Simulation summary

Calculations on Li4Sn2Se3STe2 in P1 with r2SCAN meta-GGA yield an incompressibility of 26 GPa.

With DFT (PBEsol), we obtain for InB4PSb3As in #1 a hole effective mass (harmonic mean over directions) of 0.220 mₑ, a Hill-averaged shear modulus GH of 73.16 GPa, a VRH Young's modulus of 176.2 GPa, a maximum phonon frequency at Γ (simulation cell) of 654.9 1/cm, an E_mix (ref. InB4PSb4 and InB4PAs4, both I-4) of 15.55 meV/atom and a polycrystalline Poisson's ratio ν (Hill average) of 0.204.

With DFT-LDA, we obtain for sodium metagallate (NaGaO2) in #166 (under biaxial strain of +3% in the (0001) plane, other dimensions fixed) an E_strain of 21.36 meV/atom and an average in-plane stress (tensile positive) of 10.72 GPa.

Calculations on Sr2NbO4 in #139 (-1% uniaxial deformation along [110]) with HSE06 hybrid DFT yield a near-Fermi-level density of states (DOS, window half-width ≈ 0.2 eV) of 0.287 states/eV per atom, an E_strain of 0.526 meV/atom and a tension-positive uniaxial stress of -1.153 GPa.

Calculations on sphalerite-type cadmium(II) selenide (-3% (110) biaxial strain) with BLYP yield a volume per atom of 30.1 Å^3/atom. Experiment gives unstrained CdSe (P63mc) a volume of 28.05 Å³/atom (diffraction).

Calculations on Pd3In in #221 with DFT (PBEsol) yield a lowest optical phonon frequency at Γ (imaginary shown as negative) of 125.3 1/cm.

With TM, we obtain for W3Co in #223 a net magnetization of 0.38 μ_B/atom.

Calculations on Ca2PtAuP2 in #187 (+4.5% (001) biaxial strain) with r2SCAN meta-GGA yield a lattice strain Δd/d0 of the (001) planes of -3.104 %.